Calculated properties

formula; symmetry; case; experimental value; functional; remark; result
YScN2; R-3m; -; -; SCAN; -; mean electron effective mass 0.21 electron masses
ordered Ga0.25Al0.75N; P3m1; +0.8% [0001] uniaxial strain; -; PET-MAD-S 1.6+D3(BJ) (machine-learned potential); without LO-TO splitting; highest zone-center phonon frequency 819 cm⁻¹
Co5Cu3; P-6m2; +1.2% biaxial strain parallel to (0001); -; PBE; -; strain normal to the (0001) plane -0.752 %
anatase-type zirconium dioxide; I4_1/amd; -; -; PBEsol; -; energy relative to the P42/nmc structure 25.44 meV/atom
NbSn2S6; P-3m1; pressurized to 3 GPa; -; rev-vdW-DF2; -; volume 20.2 Å³ per atom
In2GaAlAs4; P3m1; -; -; PBE; -; volume 26.5 Å³ per atom
B3AlP3As; P3m1; -; -; PET-MAD-S 1.6 (machine-learned potential); without LO-TO splitting; highest zone-center phonon frequency 749 cm⁻¹
CaTiO2S; P4/mmm; on the lattice of CaTiO2Se; -; WC; -; computed smallest direct gap 1.381 eV
BaEu3F4Cl4; P4mm; -; -; PBE+U; -; "lattice constant a 4.235 Å; lattice constant c 14.25 Å"
Zr2N2O; I4/mmm; -; -; PBEsol; doubtful; mean electron effective mass 0.32 electron masses
Ba2BiNbO6; Pmm2; -; Ba2BiNbO6 (double perovskite, R-3): smallest direct gap 3.24 eV (film, UV-vis transmission and reflection); HSE06@PBE; -; computed smallest direct gap 3.364 eV
NaTi2CAs; P4mm; -3.6% strain along [100], no Poisson relaxation; -; RPBE; -; "energy relative to the unstrained cell 11.29 meV/atom; uniaxial stress, positive in tension -4.771 GPa"